First-principles data

YScAlN3 (space group P3m1) was studied in PET-OMat-S (machine-learned potential), where its mean atomic volume equals 11.5 Å³/atom.
InVSe4 (space group P2_1/c) (spin-paired calculation) was studied in LDA, where its mean atomic volume equals 20.6 Å³/atom.
KInSe2 (space group P-4m2) was studied in r2SCAN, where its mean atomic volume equals 34.8 Å³/atom. Experiment gives KInSe2 (C2/c) a volume of 31.17 Å³/atom (diffraction).
ZrSiO4 (space group P-3m1) was studied in PBE (remark: doubtful), where its cell length c equals 10.27 Å and its average of the 4 shortest interatomic distances from the Zr site equals 1.925 Å.
Cd2ZnSeTe2 (space group P3m1) was studied in HSE06, where its computed lowest direct bandgap equals 1.250 eV.
Fe3NiO4 (space group Pmmm) (+2% biaxial strain parallel to (001)) was studied in PET-OMat-S (machine-learned potential), where its energy difference ΔE with respect to the unstrained lattice equals 4.712 meV/atom and its mean biaxial stress (tension positive) equals 3.555 GPa.
GaInPSb (space group Pmm2) was studied in HSE06 (remark: doubtful: the step to a band edge, which was taken from another method's bands, may not hold here), where its computed VBM–CBM gap equals 0.00 eV.
Within PET-MAD-S 1.6 (machine-learned potential), GaAlB2N4 (space group P3m1) is found to have a ΔEf of -0.87 eV atom⁻¹.
Within HSE03, CuGaSn2O6 (space group Pmm2) (lattice fixed to that of CuInSn2O6) is found to have a magnetization M of 0.04 μ_B/atom.
CoCu (space group R-3m) was studied in LAK, where its DOS near EF (about ±0.2 eV) equals 0.429 states/eV per atom, its mean Fermi velocity ⟨vF⟩ equals 5.895 10⁵ m/s, its spin polarisation in the vicinity of the Fermi level equals -36.93 % and its largest atomic spin magnetic moment equals 2.013 μB.
Zr2InC MAX phase (space group P63/mmc) (-3% uniaxial strain along [0001], other dimensions held) was studied in PBEsol, where its DOS near EF (about ±0.2 eV) equals 0.300 states/eV per atom, its energy difference ΔE with respect to the unstrained lattice equals 12.81 meV/atom and its uniaxial stress (+ tensile, − compressive) equals -7.684 GPa.
Hf7V (space group P-6m2) was studied in PBEsol (remark: doubtful), where its mean atomic volume equals 20.6 Å³/atom.